First-principles data

formula	symmetry	theory	formation energy [eV atom⁻¹]	lab value
Cd2ZnO3	Imm2	r²SCAN	-1.31	-
orthorhombic Hf8 Mn1 Te6	Pmmn	r²SCAN	-0.68	-
BeRh2O4	Pnma	r2SCAN+U	-1.59	-
tetragonal La3 N6 Ti2	I4/mmm	r²SCAN	-1.63	-
layered perovskite Sr<sub>2</sub>TiO<sub>4</sub>	-	vdW-DF3-opt2	-3.31	formation enthalpy = -2288 kJ/mol (298 K, Kubaschewski's thermochemical tables)
tetragonal Ti1 Zn4 Zr3	P4/mmm	r²SCAN	-0.29	-
Ca(N3)2	Fddd	B3LYP	-0.03	formation enthalpy = 46.15 kJ/mol (thermochemical measurement)
tetragonal Ca1 Ga1 Ir2 Si1	I4mm	r²SCAN	-0.86	-